Compound; Space group; Case; measured; Functional; Result
SnRu₂Se₂I₄; C2/m; -; -; r²SCAN; "ρ_calc 6.09 g/cm3; formation energy with respect to competing phases 253 meV/atom; cohesive energy of the solid 3.05 eV atom⁻¹"
CaMoF₆; P2₁/c; -; -; r²SCAN+U; ΔEf -3.31 eV atom⁻¹
cotunnite hafnium dioxide; Pnma; -; HfO2 (P21/c): formation enthalpy -1145 kJ/mol (298 K, Barin thermochemical tables); r²SCAN; ΔEf -3.69 eV atom⁻¹
Mg5B6O14; P-1; -; -; PBE0; ΔEf -2.70 eV atom⁻¹
Ti4Fe3Pd; Im-3m; -; -; r²SCAN; total magnetic moment per atom 0.14 μB per atom
CrSI; P2₁/m; -; -; r²SCAN+rVV10; calculated Eg^dir 1.25 eV
RbHo(SO4)2; P-3m1; -; -; r²SCAN; atomic volume 17.1 Å^3/atom
Cs₃Lu₂Cl₉; R3m; -; -; r²SCAN+rVV10; atomic volume 30.9 Å^3/atom
PbI₂ (lead diiodide); Pbcn; -; -; GGA-PBE; total magnetic moment per atom 0.00 μB per atom
cupric molybdate-III; -; -; -; r²SCAN; "ρ_calc 5.56 g/cm3; formation energy with respect to competing phases -7 meV/atom; cohesive energy of the solid 5.13 eV atom⁻¹"
BaClF (barium fluoride chloride); Pnma; -; BaClF (P4/nmm): volume 23.56 Å³/atom (diffraction); r²SCAN0; atomic volume 22.5 Å^3/atom
spinel LiCrGeO₄; Imma; element: Li; -; r²SCAN+U; hull distance of the fully Li-depleted structure 235 meV/atom